Computed values

Li4ClF3 (Pm-3m) by HSE06@PBE → calculated band-gap energy 9.3 eV
alpha-Ti (P6_3/mmc) by DFT-PBEsol → 300 K lattice-scattering resistivity in the basal plane 51.44 uOhm cm, phonon-limited electrical resistivity ρ_c at room temperature 49.48 uOhm cm, electron-phonon coupling constant λ 0.630, 300 K electron mean free path 2.576 nm [measured: resistivity 45.4 μΩ cm (hexagonal, single crystal, in the basal plane, 298 K), resistivity 48 μΩ cm (single crystal, along c, 273 K), electron–phonon coupling constant 0.38 (by McMillan's formula, from Tc and Debye temperature, mu* = 0.13)]